Simulation summary

With r2SCAN meta-GGA, we obtain for BeCuScP2 (space group P3m1, No. 156) a bulk elastic modulus of 113 GPa. With r2SCAN+U, we obtain for OsCrSr2O6 (space group Pmma, No. 51) a magnetization M of 0.00 μ_B/atom. In experiments on OsCrSr2O6 (R-3), the saturation moment per atom is 0.022 μB (polycrystal, 4.5 K, vibrating-sample magnetometry up to 35 T). With DFT (PBE), we obtain for AuCd-type IrMo an enthalpy of formation of -0.33 eV per atom. Calculations on Al3AgAs2Te2 (space group P-4m2, No. 115) with HSE06 hybrid DFT yield a calculated direct gap Eg^dir of 1.67 eV.